DFT results

According to PET-OMat-S (machine-learned potential), CrV2CN2 (I4/mmm) (remark: not the ground state) has a formation energy of -0.66 eV/atom.
According to WC, orthorhombic LaYO3 (Imma) has a calculated smallest direct gap of 3.705 eV.
According to HSE06+D3(BJ), triclinic C16H30Si2 (P-1) (pressurized to 1 GPa) (remark: without LO-TO splitting) has a highest zone-center phonon frequency of 3174 cm-1.
At the HLE17 level, tetragonal Mn5Pt4Au (P4/mmm) (remark: not the ground state) shows a net magnetic moment of 2.32 μB/atom.
At the rev-vdW-DF2 level, CuSn3O4 (P4mm) shows a density of states within about 0.4 eV of the Fermi level of 0.227 states/eV per atom.
According to DFT-PBEsol, orthorhombic MoNi3 (Pmmn) has a volume of 11.4 Å³/atom. When it is measured, the volume is 11.90 Å³/atom (diffraction).
At the MACE-MPA-0 (machine-learned potential) level, L12 Fe3Pt (Pm-3m) (+1.5% uniaxial strain along [110]) shows a volume of 13.1 Å³/atom. As measured, unstrained Fe3Pt (Pm-3m) has a volume of 12.97 Å³/atom (diffraction).
According to DFT-r2SCAN, orthorhombic CsMg2Zn2As3 (Pmmm) has a hole mass (harmonic mean over directions) of 0.314 m_e.
According to DFT (LDA), Mn3Ir (P63/mmc) has a volume of 11.0 Å³/atom.
At the DFT-HSE06 level, monoclinic BaSrLaTaO6 (Cm) shows a calculated smallest direct gap of 5.374 eV.
At the SevenNet-l3i5 (machine-learned potential) level, orthorhombic MgLa2Co2 (Cmmm) (+2.4% [001] uniaxial strain) (remark: doubtful: it relaxed to a cell whose proportions differ from the given one's by over 8%) shows an energy relative to the unstrained cell of 1.726 meV/atom and a uniaxial stress, positive in tension of 0.984 GPa.
At the PET-OMat-S+D3(BJ) (machine-learned potential) level, orthorhombic AgAuIn2S4 (P2221) shows a volume of 24.1 Å³/atom.